* LiMg7 intermetallic in P-6m2, (0001)-plane biaxial strain: -0.5%: AM05 cell volume per atom 21.9 Å^3/atom
* HfTiNb2N4 (hafnium titanium niobium nitride) in P2/m: PBE (remark: doubtful: it includes the strain energy of another functional's geometry) formation energy from the elements -1.34 eV/atom
* W2MoReTe8 (tungsten molybdenum rhenium telluride) in Pm: PBE+D3(BJ) formation energy from the elements -0.11 eV/atom
* MgCu3O4 in P-43m: PBE cell volume per atom 11.9 Å^3/atom
* Mg3ZnO4 in Pm-3m: PBEsol transverse elastic wave velocity in the polycrystal 4.982 km s⁻¹, θD from the mean sound velocity 776.6 K
* TaRuAgAl in F-43m: PBEsol (remark: doubtful: it includes the strain energy of another functional's geometry) formation energy from the elements -0.08 eV/atom
* GeSi7 in Cm, external pressure of 2 GPa: r2SCAN calculated smallest direct gap 1.107 eV
* gallium phosphide: LDA cell volume per atom 19.7 Å^3/atom [observed: volume = 20.24 Å³/atom (diffraction)]
* SnPtS4 in P-3m1: PBE+D3(BJ) conduction-band effective mass 0.41 m_0
* Ni2AuAg intermetallic in Pmm2, under uniaxial strain of -3% in the [100] direction: EAM (force field) E_strained − E_unstrained 5.192 meV/atom, stress along the uniaxial loading direction (positive for tension) -4.063 GPa
* MnFe2Co intermetallic in P3m1: MEAM (force field) cell volume per atom 11.7 Å^3/atom
* ZrHfTi2O8 in P-1: r²SCAN+rVV10 calculated E_gap 2.47 eV
* Si3H in P-3m1, -1% biaxial strain in the (0001) plane: LDA calculated smallest direct gap 1.550 eV
* Li2SbNbS6 in R-3: SevenNet-l3i5 (machine-learned potential) cell volume per atom 20.1 Å^3/atom
* HfTaC2 (hafnium tantalum carbide) in P4/mmm: r2SCAN min. optical phonon freq. at Γ (imag. as negative) 157.8 cm⁻¹
* TaReS3Se in P3m1: LDA DOS within ~0.4 eV of EF 0.648 states/eV per atom, maximum local spin moment 0.000 μB